DFT results

When Sc<sub>3</sub>C<sub>2</sub>Br (P-3m1) (using the Sc<sub>3</sub>C<sub>2</sub>Cl cell parameters) is calculated with r²SCAN, the mean electron mass is 0.43 m_e.

When Mo<sub>2</sub>SiGe<sub>3</sub> (Pm) is calculated with PW91, the calculated band gap is 0.00 eV.

When Pb2MgMoO6 (C2/m) is calculated with GGA-PBE, the shortest distance from Pb to another atom is 2.590 Å.

We ran LDA on a sheet of TaS2 (+0.8% biaxial strain in its plane) and found that its density of states within about 0.2 eV of the Fermi level is 0.502 states/eV per atom, its energy relative to the unstrained cell is 1.467 meV/atom and its mean in-plane stress, positive in tension is 0.976 N/m.

In experiments on BaTiO3 (P4mm), the volume is 12.81 Å³/atom (298 K, diffraction). When tetragonal BaTiO<sub>3</sub> (P4mm) is calculated with LDA, the volume is 12.3 Å³/atom.

When Ga<sub>3</sub>AsSb<sub>2</sub> (I-4m2) (ε = +2.4% along [001], all other strain components zero) is calculated with PBEsol0, the calculated band gap is 1.11 eV.

When a sheet of NbSe2 is calculated with GGA-PBE, the energy of formation is -0.84 eV/atom.

When ScSi<sub>2</sub>TaO<sub>8</sub> (I-4m2) (uniaxial [001] strain of -2%) is calculated with MACE-MPA-0+D3(BJ) (machine-learned potential), the volume is 10.5 Å³/atom.

When Ga2Al2N3Sb (Pm) (-1.5% biaxial strain in the (001) plane) is calculated with LDA, the volume is 14.1 Å³/atom.

When atokite (Pd<sub>3</sub>Sn) (using the Pd<sub>3</sub>Ga cell parameters) is calculated with GGA-PBE (remark: doubtful), the density of states within about 0.2 eV of the Fermi level is 0.212 states/eV per atom.

We ran LDA on In2B2PAs3 (R3m) and found that its energy of formation is 0.28 eV/atom.

When Ag<sub>3</sub>Bi<sub>2</sub>SbO<sub>6</sub> (P-3m1) is calculated with r²SCAN, the volume is 15.1 Å³/atom.

When GaLuO<sub>3</sub> (R-3) is calculated with SevenNet-0 (machine-learned potential), the volume is 11.8 Å³/atom.

We ran GGA-PBE on NbMoCu<sub>3</sub>Al<sub>3</sub> (Pm) (sheared by +1.5% between the [100] and [010] axes) and found that its density of states within about 0.4 eV of the Fermi level is 0.555 states/eV per atom, its energy relative to the unstrained cell is 1.138 meV/atom and its shear stress is 1.672 GPa.

We ran SCAN on Sn<sub>2</sub>CSe<sub>6</sub> (C222) (remark: doubtful: it includes the strain energy of another functional's geometry) and found that its energy of formation is 0.29 eV/atom.

When a sheet of Fe2STe is calculated with MS2, the density of states within about 0.2 eV of the Fermi level is 0.701 states/eV per atom.